compound & symmetry & case & theory & result & measured \\
\hline
indium gallium sulfide (InGaS$_2$) & P$\bar{6}$m2 & -2.25% uniaxial strain along [1-100] & vdW-DF-cx & orientationally averaged effective hole mass (harmonic average) 0.366 m0 & - \\
hexagonal cadmium monosulfide & - & +1% uniaxial strain along [11-20] & PET-MAD-S 1.6 (machine-learned potential) & average volume per atom 25.4 Å³ per atom & unstrained CdS (P63mc): volume 25.12 Å³/atom (diffraction) \\